At the PBE level, substitutional bromine on the chlorine site in a sheet of ZrNCl (1 out of 8) (remark: doubtful) shows an ionization potential of 6.7 eV.
At the r²SCAN level, the (110) surface of rutile SnO2 (film thickness 10.1 Å) shows an electron affinity of 6.3 eV. Experiment gives SnO2 (P42/mnm) an electron affinity of 4.8 eV.
At the PBEsol level, the (100) surface of Li2CaSiO4 in I-42m (12.6 Å film) shows a calculated smallest direct gap of 3.919 eV.
At the PBE+D3(BJ) level, an isolated sheet of 4H-SnS2 in No. 186 (2-layer) shows an electron affinity of 5.3 eV. Experimentally, SnS2 (P-3m1) has an electron affinity of 4.16 eV (single crystal, 300 K, slight surface contamination, possible band bending, XPS and IPES).
At the HSE06@PBE level, GeSi3 in No. 160 shows a calculated smallest direct gap of 1.658 eV.
At the PBE level, a neutral S vacancy (site 2 of 2) in BaPbS2O8 in Pmc21 (24-atom cell) shows a mean outward shift of the defect site's first shell of neighbours of -0.379 Å and a largest shift of a host atom of 1.831 Å.
According to LDA, SnPtS4 in No. 10 has a calculated band gap of 0.6 eV.
At the LDA level, a neutral nitrogen vacancy in δ′-Ti2N (in the titanium-rich limit, using a cell of 30 atoms) (remark: doubtful: it includes the strain energy of another functional's geometry) shows a formation energy of 0.8 eV.
At the r²SCAN level, an isolated sheet of 3R-MoS2 (2-layer) (remark: doubtful) shows an electron affinity of 4.3 eV. Experiment gives MoS2 (P63/mmc) an electron affinity of 4 eV.
According to LDA, ScInN2 in No. 12 has a lattice constant a of 13.99 Å, a lattice constant b of 3.223 Å, a lattice constant c of 6.352 Å, a density of 6.721 g/cm³, a mean distance to the nearest neighbour of 2.229 Å and a β of the conventional cell of 103.6 °.
At the PBEsol level, GeHfSiO6 in P2 (remark: doubtful: the cell and its end members may not have kept one structure) shows an energy of mixing from GeSi2O6 and GeHf2O6 in the C222 structure of -3.012 meV/atom.
According to WC, the (110) surface of zinc-blende SiGe in No. 216 (H-terminated 9.9 Å slab) (remark: doubtful: it includes the strain energy of another functional's geometry) has a surface energy relative to the bulk and H2 molecules of 0.251 J/m².
At the PET-OMat-S (machine-learned potential) level, a neutral aluminum vacancy in InAlN2 in No. 160 (28 atoms per supercell, pure elements as reference) shows a formation energy of 8.3 eV.
At the r²SCAN level, YSc4AlGaN7 in Cm (remark: doubtful: this method may have relaxed the cell to another structure than the given one) shows a calculated band gap of 1.0 eV.
At the PBE level, Cs2HF in R-3m (remark: doubtful) shows a bulk modulus of 14 GPa.
At the HSE06@PBE level, Cd3STe2 in No. 119 shows a calculated smallest direct gap of 1.163 eV.
At the PBE level, the (11-20) surface of Ge5SiC2 in No. 156 (film thickness 5.4 Å) shows a density of states within about 0.2 eV of the Fermi level of 0.432 states/eV per atom.
At the r²SCAN level, substitutional hafnium on the tantalum site (3-fold site) in Ta2Nb2C3 in No. 160 (1 out of 8) shows a density of states within about 0.4 eV of the Fermi level of 0.330 states/eV per atom.
According to PBE, CuAg2TeS3Cl in No. 8 has an energy of mixing from Cu3TeS3Cl and Ag3TeS3Cl in the R3m structure of -2.124 meV/atom.
At the r²SCAN+D4 level, an isolated sheet of InGaS2 in No. 160 (number of layers: 1) (remark: doubtful) shows an electron affinity of 4.4 eV.
At the PBE level, the (100) surface of Ta2O5 in No. 65 (film thickness 3.9 Å) shows a surface energy of 0.5 J/m2.
At the PET-OMAD-S+D3(BJ) (machine-learned potential) level, an isolated sheet of Sn2S3Se in No. 8 (3-layer) shows a cleavage energy of 0.5 J/m2.
At the LDA level, the (11-20) surface of AlB2-type ZrB2 in P6/mmm (7.8 Å film) shows a surface energy of 4.0 J/m2.
At the PET-OMAD-S (machine-learned potential) level, Y2Sc2AlN5 in Cm shows a formation energy of -1.7 eV/atom.
At the PBEsol level, the (11-20) surface of MnZnO2 in No. 187 (film thickness 3.6 Å) (remark: not the ground state) shows a magnetic moment of 1.2 μB/atom.
At the PET-MAD-S 1.6 (machine-learned potential) level, Ge7Si5 in Cm shows a shear modulus (Hill average) of 46.02 GPa, a Young's modulus (Hill average) of 114.8 GPa, a Poisson's ratio (Hill average) of 0.247 and a Vickers hardness (empirical estimate) of 6.949 GPa.
At the LDA level, the (010) surface of NiSb2 in Pnnm (12.7 Å film) shows a density of states within about 0.2 eV of the Fermi level of 0.527 states/eV per atom.
According to PBEsol, Mg3As2 in No. 224 has a density of 3.160 g/cm³, a mean distance to the nearest neighbour of 2.669 Å, a lattice constant a of 6.163 Å and a mean distance from As to its 6 nearest neighbours of 2.669 Å. In experiments on Mg3As2 (Pn-3m), a = 6.1 Å (diffraction). In experiments on Mg3As2 (phase not stated), the density is 3.148 g/cm³ (298 K).
According to LDA, the (101) surface of MnSn2 in No. 140 (film thickness 10.3 Å) has a calculated band gap of 0.0 eV.
According to PBEsol, the (001) surface of TiW2 in No. 69 (film thickness 6.7 Å) has a surface energy of 3.3 J/m2.
According to SevenNet-l3i5 (machine-learned potential), the (111) surface of AuCu3-type LaSn3 (film thickness 11.1 Å) has a surface energy of 0.3 J/m2.
According to MS2, SnHfTi2O8 in No. 156 (remark: doubtful) has an electron effective mass of 4.71 m_e.